ordered AlSb₀.₈As₀.₂ in R-3m
functional: TM
V/N: 21.6 A^3/atom

bismuth diselenide in Ibam
functional: SevenNet-l3i5 (machine-learned potential)
remark: doubtful
V/N: 28.1 A^3/atom

BaMg₂LaFe in P4/mmm
functional: r2SCAN
V/N: 28.7 A^3/atom

MgPt4PdSb in P4/mmm, -0.75% biaxial strain in the (001) plane
functional: PBEsol
V/N: 16.5 A^3/atom

Fe₃Ir₂Ni₅ in P3m1
functional: PBEsol
V/N: 11.6 A^3/atom

Y4SnSiS2 in I-4m2
functional: HSE06
V/N: 24.5 A^3/atom

AgInS2 in Amm2
functional: r2SCAN
V/N: 24.8 A^3/atom
observed: AgInS2 (R-3m): volume 19.76 Å³/atom (diffraction)

orthorhombic antiperovskite Ca₃SiO in Pnma, (010) in-plane biaxial strain of -0.5%
functional: r2SCAN
V/N: 20.7 A^3/atom
observed: unstrained Ca3SiO (Pnma): volume 20.98 Å³/atom (diffraction)

RuAuF₆ in P-31c
functional: r2SCAN
V/N: 14.5 A^3/atom

IrNiCu₃Al₅ in Cm
functional: r2SCAN
V/N: 13.7 A^3/atom

C₂₀H₁₈ in C2
functional: r2SCAN+D3(BJ)
V/N: 8.7 A^3/atom
observed: volume 9.16 Å³/atom (130 K, diffraction)

CuGa₄AlTe₈ in P-42m
functional: HSE06
V/N: 30.4 A^3/atom

Mg₃Cu₄Ga in I4/mmm
functional: PBEsol
V/N: 14.3 A^3/atom

Co₃GeSi in Cmcm, (001) in-plane biaxial strain of -1.6%
functional: PET-OMat-S (machine-learned potential)
V/N: 11.8 A^3/atom

Al₇P₆Sb in Cm, at a pressure of 1 GPa
functional: MACE-MPA-0 (machine-learned potential)
V/N: 21.5 A^3/atom

Hf₇Mo in P4/mmm
functional: MS0
V/N: 20.8 A^3/atom